Calculated properties

Within DFT-PBEsol, monoclinic ordered Sc₀.₅In₀.₅N (C2/m) (shear strain of +2.25% between the [001] and [010] directions) (remark: without LO-TO splitting) is found to have a top zone-centre optical mode of 584 1/cm.

Within PBEsol+D3, orthorhombic ordered Cd₀.₅Zn₀.₅F₂ (Cmmm) (pressure: 3 GPa) (remark: without LO-TO splitting) is found to have a top zone-centre optical mode of 525 1/cm.

Within DFT-PBE, rhombohedral ordered Mg₀.₅Hg₀.₅S (R3m) (at the lattice parameters of MgCdS₂) (remark: without LO-TO splitting) is found to have a top zone-centre optical mode of 328 1/cm.

Within PET-OMat-S (machine-learned potential), zinc-blende Si₀.₅Sn₀.₅ (uniaxial strain ε = -1% along [111]) (remark: without LO-TO splitting) is found to have a top zone-centre optical mode of 341 1/cm.

rhombohedral CdCaF₂I₂ (R3̄m) was studied in PET-MAD-S 1.6+D3(BJ) (machine-learned potential) (remark: without LO-TO splitting), where its top zone-centre optical mode equals 419 1/cm.

TiSiO4 (Cmmm) (+1.5% biaxial strain in the (001) plane) was studied in PET-MAD-S 1.6 (machine-learned potential) (remark: without LO-TO splitting), where its top zone-centre optical mode equals 838 1/cm.

Within DFT (LDA), NaCl-type ScC (remark: without LO-TO splitting) is found to have a top zone-centre optical mode of 441 1/cm.

tetragonal ZrO₂ (P4₂/nmc) (pressure: 2 GPa) was studied in DFT-PBE (remark: without LO-TO splitting), where its top zone-centre optical mode equals 629 1/cm. In experiments on ZrO2 (tetragonal, P42/nmc) at ambient pressure, the highest zone-centre phonon is 648 cm⁻¹ (powder, Raman spectroscopy).

tetragonal Y₂Sc₃N₅ (I4/mmm) was studied in DFT-PBEsol (remark: without LO-TO splitting), where its top zone-centre optical mode equals 628 1/cm.

Within SevenNet-0 (machine-learned potential), GaBAs2 (R3m) (on the lattice of GaBP2) (remark: without LO-TO splitting) is found to have a top zone-centre optical mode of 628 1/cm.

Within DFT-PBE, trigonal Al₂NP (P3m1) (remark: without LO-TO splitting) is found to have a top zone-centre optical mode of 631 1/cm.

Within DFT-PBEsol, hexagonal AlInO₃ (P6₃/mmc) (remark: without LO-TO splitting) is found to have a top zone-centre optical mode of 760 1/cm.

BaZrS3 (P63/mmc) was studied in SevenNet-0 (machine-learned potential) (remark: without LO-TO splitting), where its top zone-centre optical mode equals 360 1/cm.

Within MACE-MPA-0 (machine-learned potential), cubic Ru₂KS₆ (Fd3̄m) (remark: without LO-TO splitting) is found to have a top zone-centre optical mode of 339 1/cm.

ScBi2FeO6 (R3) (+0.75% uniaxial strain along [0001]) was studied in PET-OMat-S (machine-learned potential) (remark: not the ground state; without LO-TO splitting), where its top zone-centre optical mode equals 628 1/cm.

trigonal WHfN₂ (P3m1) was studied in PET-OMat-S (machine-learned potential) (remark: without LO-TO splitting), where its top zone-centre optical mode equals 585 1/cm.

GeSi7 (P-43m) (-3.6% biaxial strain in the (001) plane, other dimensions held) was studied in PET-MAD-S 1.6 (machine-learned potential) (remark: without LO-TO splitting), where its top zone-centre optical mode equals 549 1/cm.

Within PET-MAD-S 1.6 (machine-learned potential), cubic Pb₂Ge (Fm3̄m) (remark: without LO-TO splitting) is found to have a top zone-centre optical mode of 91 1/cm.

NiAs-type MnSe (under biaxial strain of -2% in the (0001) plane) was studied in DFT (LDA) (remark: without LO-TO splitting), where its top zone-centre optical mode equals 211 1/cm.

3R-MoSe₂ (-3% biaxial strain parallel to (0001), zero out-of-plane strain) was studied in PBE+D3(BJ) (remark: without LO-TO splitting), where its top zone-centre optical mode equals 355 1/cm. Experimentally, MoSe2 (2H, P63/mmc) has a highest zone-centre phonon of 353 cm⁻¹ (few layers, film, 2 layers, 300 K, confocal Raman).

tetragonal ordered Sc₀.₆Ga₀.₄N (I4/mmm) was studied in PET-OMAD-S (machine-learned potential) (remark: without LO-TO splitting), where its top zone-centre optical mode equals 691 1/cm.

tungstenite (WS₂) (P6₃/mmc) (uniaxial ε_[112̄0] = -2.25%, ε⊥ = 0) was studied in GFN1-xTB (tight binding) (remark: doubtful: it relaxed to a cell whose proportions differ from the given one's by over 8%; without LO-TO splitting), where its top zone-centre optical mode equals 457 1/cm. Experimentally, WS2 (P63/mmc) has a highest zone-centre phonon of 438 cm⁻¹ (at 300 K, by infrared reflectance, on a pressed pellet).

Zr2Ag (I4/mmm) was studied in DFT-r2SCAN (remark: without LO-TO splitting), where its top zone-centre optical mode equals 206 1/cm.

cubic Al₂BiLaO₆ (Fm3̄m) was studied in SevenNet-l3i5 (machine-learned potential) (remark: without LO-TO splitting), where its top zone-centre optical mode equals 748 1/cm.